a monoclinic trititanium pentoxide(100) slab (P2/c, #13) (terminated by O over Ti and O and, on the other side, terminated by O over O and Ti) was studied in r2SCAN+U, where its average surface energy equals 1.17 J/m2, its energy of occupied surface states above the valence band maximum equals 0.16 eV and its mean direction-averaged surface stress (tensile positive) equals -0.6 N/m.
The V(B) (q = 0) defect in hR24-tungsten triboride (boron chemical potential at its upper limit) was studied in r²SCAN, where its formation enthalpy equals 2.27 eV.
a tetragonal Cu2InGaS4(101) slab (I-4, #82) (terminated by Cu over S and Cu, from the bulk band edges) was studied in r²SCAN, where its electron affinity (EA) equals 4.50 eV.
Within r2SCAN+rVV10 with HSE06 band edges, the H(i) defect in orthorhombic BaLaAuTeSe2 (Cmcm, #63) is found to have a (+1/-1) charge transition level above the VBM of 0.87 eV and a (+1/-1) charge transition level below the CBM of 0.89 eV.
In experiments on BaZn2P2 (I4/mmm), the ionisation energy is 4.9 eV (powder, photoelectron yield spectroscopy). Within HSE, the (101) surface of BaZn2P2 (I4/mmm) (ending in half a plane of Ba over Zn, from the bulk band edges) is found to have an ionization energy of 2.66 eV.
Within DD-RSH-CAM, N on Se's site in Cs3B6H12Se4Br (P63mc) (site 6c at 0.23 0.77 0.6) is found to have a (+1/0) charge transition level above the VBM of 0.98 eV, a (+1/0) charge transition level below the CBM of 6.15 eV, a (0/-1) charge transition level above the VBM of 3.40 eV and a (0/-1) charge transition level below the CBM of 3.73 eV.
Sb on Ge's site in Ge(TeO3)2 (P21/c) was studied in HSE, where its (+1/-1) charge transition level above the VBM equals 4.01 eV and its (+1/-1) charge transition level below the CBM equals 1.37 eV.
The H(i) defect in rhombohedral Mg4HgS5 (R3m, #160) was studied in r2SCAN with HSE06 band edges, where its (+1/-1) charge transition level above the VBM equals 1.61 eV and its (+1/-1) charge transition level below the CBM equals 0.67 eV.